DFT results

Li2Ba2ZrS5 (C2/m), -1% biaxial strain in the (001) plane
functional: WC
volume: 23 Å³/atom

La2SSeH2 (P-3m1)
functional: optPBE-vdW
volume: 19 Å³/atom

AuAl (P4/nmm)
functional: WC
volume: 17 Å³/atom

Sr3OS2 (P-3m1)
functional: hybrid DFT (HSE06)
volume: 24 Å³/atom

Nb3Au2 (I4/mmm), +1.5% uniaxial strain along [100]
functional: hybrid DFT (HSE06)
volume: 18 Å³/atom
experimental value: unstrained Nb3Au2 (I4/mmm): volume 17.34 Å³/atom (diffraction)

Rb2KInBr4 (P2/m), +2% [001] uniaxial strain
functional: WC
volume: 38 Å³/atom

thallium gallium telluride (P3m1)
functional: rVV10
volume: 35 Å³/atom
experimental value: TlGaTe2 (I4/mcm): volume 30.48 Å³/atom (diffraction)

CaLaCu (Cmcm)
functional: DFT (r2SCAN)
volume: 31 Å³/atom

Be4IrAl (F-43m)
functional: DFT (r2SCAN)
volume: 9 Å³/atom

ordered Hg0.25Zn0.75S (Cm)
functional: DFT (PBEsol)
volume: 21 Å³/atom

InCu (P6_3/mmc), under 20 GPa pressure
functional: AM05
volume: 16 Å³/atom

Ni2Cu2InSn (I4mm)
functional: hybrid DFT (HSE06)
volume: 15 Å³/atom